1. trigonal Mg4Zn2S3Se3 (space group P3m1): HSE06+BSE index of refraction n at a wavelength of 589 nm accounting for electron-hole attraction 2.401
2. rhombohedral AgAlSe2 (space group R-3m): DFT-LDA (remark: without LO-TO splitting) highest phonon wavenumber at q = 0 (without LO–TO splitting) 345 cm⁻¹
3. rhombohedral ordered Sn0.125Ge0.125Si0.75 (space group R3m): LAK computed E_gap 0.74 eV
4. trigonal Mg3Hg3Se4Te2 (space group P3m1): DFT (PBEsol) bulk modulus 44 GPa
5. rhombohedral AlPd3 (space group R-3m): BEEF-vdW mean atomic volume 15.2 Å^3/atom
6. tetragonal Na2LiInI4 (space group I4/mmm): DFT (PBEsol) m_h* (harmonic average over directions) 0.205 m0, arithmetic mean of the Voigt and Reuss shear moduli 8.66 GPa, modulus of elasticity (Hill average) 22.38 GPa, stiffness matrix element C11 38.63 GPa, stiffness matrix element C12 5.01 GPa
7. tetragonal Au2CdGeTe4 (space group I-42m): r2SCAN meta-GGA formation energy per atom -0.15 eV/atom
8. AgCu2Br4 (space group I-4): r2SCAN meta-GGA (remark: without LO-TO splitting) highest phonon wavenumber at q = 0 (without LO–TO splitting) 188 cm⁻¹
9. Cu3Au-type NbIr3: HISS density of states N(E) averaged over approximately E_F ± 0.4 eV 0.220 states/eV per atom
10. rhombohedral Ga3Al2N3Sb2 (space group R3m): HISS computed E_gap 0.00 eV
11. Cd3ZnSe4 (space group P-4m2): evGW0@r2SCAN computed minimum direct energy gap 1.662 eV
12. CoIr7 (space group Fm-3m): HISS density of states N(E) averaged over approximately E_F ± 0.2 eV 0.443 states/eV per atom, spin polarization near E_F -2.51 %, maximum local spin moment 2.479 μ_B
13. monoclinic MgCdZn3SSe4 (space group Cm): HSE06 hybrid DFT computed E_gap 2.47 eV
14. Sn2Ge3 (space group R3m): PET-OMat-S (machine-learned potential) stiffness matrix element C44 25.83 GPa, highest zone-center phonon frequency of the computed cell 247.6 cm⁻¹, Voigt-Reuss-Hill Poisson ratio ν_VRH 0.245, Vickers hardness H_V from an empirical formula 4.337 GPa, polycrystalline longitudinal elastic wave velocity v_l 4.028 km/s, speed of sound (shear waves, polycrystal) 2.341 km/s
15. hexagonal TiGaB (space group P-6m2): PBEsol+DMFT highest long-lived on-site d-electron moment in the paramagnetic (PM) phase 0.000 μ_B, largest instantaneous d-shell magnetic moment 1.607 μ_B, effective mass enhancement 1.131
16. monoclinic Ga3AlBi3As (space group Pm), in the unit cell of Ga3AlSb3As: MACE-MPA-0 (machine-learned potential) frequency of the lowest Γ-point optical mode (negative values denote imaginary frequencies) 29.56 cm⁻¹
17. orthorhombic Ga (space group Cmcm), at 12 GPa: DFT-LDA frequency of the lowest Γ-point optical mode (negative values denote imaginary frequencies) 46.62 cm⁻¹
18. orthorhombic LaNi2SbC (space group Cmcm): MACE-MPA-0 (machine-learned potential) formation energy per atom -0.34 eV/atom
19. cubic ordered Ba0.5Sr0.5Ga2 (space group F-43m): AM05 formation energy per atom -0.40 eV/atom
20. cubic ScHfMo4 (space group F-43m): DFT (PBEsol) ρ(300 K) 16.9 μΩ cm
21. chalcopyrite CuGaSe2 (space group I-42d), under biaxial strain of +0.5% in the (100) plane: r2SCAN meta-GGA strain-induced change in total energy 0.302 meV atom⁻¹, ⟨σ_∥⟩ (tension positive) 0.438 GPa
22. trigonal IrPt5Ni3 (space group P31m): r2SCAN meta-GGA mean atomic volume 14.0 Å^3/atom
23. trigonal Cs2La2SSe3 (space group P3m1), under biaxial strain of -0.75% in the (0001) plane: DFT (PBEsol) frequency of the lowest Γ-point optical mode (negative values denote imaginary frequencies) 32.34 cm⁻¹, average ε_∞ 5.405, direction-averaged n(0) 2.325, refractive index difference n_e − n_o -0.197
24. orthorhombic IrAsTe (space group Pmn2_1): HSE06 hybrid DFT mean atomic volume 20.3 Å^3/atom
25. tetragonal ordered Ga0.2Al0.8N (space group I4/m), at 8 GPa: DFT (PBEsol) frequency of the lowest Γ-point optical mode (negative values denote imaginary frequencies) 249.6 cm⁻¹, mean phonon thermal conductivity κ_ph at a temperature of 300 K 37.31 W/m-K, κ_L (⊥ c, 300 K) 37.43 W/m-K, κ_L,c(300 K) 37.09 W/m-K, average lattice thermal conductivity of the isotopically pure crystal at 300 K 37.63 W/m-K
26. beta-Li3Sb, under biaxial strain of +2% in the (001) plane: SevenNet-0 (machine-learned potential) mean atomic volume 17.7 Å^3/atom; vs observed: unstrained Li3Sb (Fm-3m): volume = 17.64 Å³/atom (diffraction)
27. orthorhombic Ta2NbW3 (space group Cmmm): r2SCAN meta-GGA density of states N(E) averaged over approximately E_F ± 0.2 eV 0.739 states/eV per atom, orientationally averaged unscreened plasma frequency 7.484 eV, ⟨ρλ⟩ (orientational average) 6.848 10⁻¹⁶ Ω m²
28. tetragonal Ti8Fe2ZnCd (space group I4/mmm), +1.5% [001] uniaxial strain, lateral dimensions fixed: r2SCAN meta-GGA mean NN distance 2.711 Å, shortest Fe–neighbor distance in the first coordination shell 2.559 Å, maximum distance from Fe to its first-shell neighbors 2.561 Å
29. rhombohedral ordered In0.5Al0.5N (space group R-3m), at 7.5 GPa: r2SCAN meta-GGA unit-cell edge length a 3.043 Å, lattice parameter c 15.14 Å, ρ 6.968 g cm⁻³, mean NN distance 2.118 Å, shortest N–neighbor distance in the first coordination shell 2.068 Å, maximum distance from N to its first-shell neighbors 2.266 Å
30. tetragonal ZrTiAs (space group I4/mmm), at 5 GPa: PBEsol+SOC density of states N(E) averaged over approximately E_F ± 0.2 eV 0.534 states/eV per atom
31. orthorhombic Tl4Au4Se2TeS (space group Imm2): HSE06 hybrid DFT ρ 8.563 g cm⁻³, mean NN distance 2.668 Å, unit-cell edge length a 6.706 Å, b lattice parameter 14.34 Å, lattice parameter c 7.754 Å, average distance from the Tl site to its first coordination shell 3.682 Å
32. FeB-type TiSi (space group Pnma), under biaxial strain of -0.5% in the (001) plane: HSE06 hybrid DFT density of states N(E) averaged over approximately E_F ± 0.2 eV 0.173 states/eV per atom